{"formula": "orthorhombic Sn2PbCo", "sg": "Cmce, #64", "xc": "PBE", "mean atomic volume [Å³/atom]": 22.4}
{"formula": "tetragonal MnCo4Fe5", "sg": "P4/mmm, #123", "xc": "PBEsol", "net magnetization [μB per atom]": 2.08}
{"formula": "PbSnSSe", "sg": "R3m", "xc": "PBE", "E_f [eV per atom]": -0.49}
{"formula": "hexagonal TaTiN2", "sg": "P-6m2, #187", "case": "at a pressure of 2 GPa", "xc": "LDA", "mean atomic volume [Å³/atom]": 9.7}
{"formula": "monoclinic Fe3MnTl4O8", "sg": "C2/m, #12", "xc": "r2SCAN", "maximum local spin moment [μB]": 4.090}
{"formula": "Hf4C3N", "sg": "Pm-3m", "case": "+2.4% biaxial strain in the (001) plane", "xc": "WC", "density of states N(E) averaged over approximately E_F ± 0.2 eV [states/eV per atom]": 0.187}
{"formula": "Ca2BiTaO6", "sg": "Pmm2", "xc": "PBEsol", "E_f [eV per atom]": -2.46}
{"formula": "gamma-InSe", "sg": "R3m", "case": "+3% uniaxial strain along [0001]", "lab value": "unstrained InSe (rhombohedral, R3m): smallest direct gap = 1.35 eV", "xc": "LDA", "calculated lowest direct band-gap energy E_dir [eV]": 0.279}
{"formula": "monoclinic VTiO4", "sg": "Pc, #7", "case": "+1.5% [001] uniaxial strain, lateral dimensions fixed", "xc": "PBE", "density of states N(E) averaged over approximately E_F ± 0.4 eV [states/eV per atom]": 0.341, "spin polarisation in the vicinity of the Fermi level [%]": 90.55, "maximum local spin moment [μB]": 0.757, "strain energy E_s [meV per atom]": 2.151, "stress along the uniaxial loading direction (positive for tension) [GPa]": 4.624}
{"formula": "MnP-type IrSi", "sg": "Pnma", "lab value": "volume = 13.99 Å³/atom (diffraction)", "xc": "LDA", "mean atomic volume [Å³/atom]": 13.9}
{"formula": "tetragonal TiZrN2", "sg": "P4/mmm, #123", "case": "uniaxial strain ∥ [001]: +3%", "xc": "PET-MAD-S 1.6 (machine-learned potential)", "strain energy E_s [meV per atom]": 13.21, "stress along the uniaxial loading direction (positive for tension) [GPa]": 12.46}
{"formula": "tetragonal Al5P4As", "sg": "I-4, #82", "xc": "PBEsol", "elastic modulus C13 [GPa]": 63.88, "elastic modulus C33 [GPa]": 123.8, "elastic modulus C44 [GPa]": 57.79, "VRH Poisson's ratio": 0.275, "hardness (Vickers, empirical estimate) [GPa]": 6.706, "aggregate compressional wave velocity V_P [km/s]": 7.347}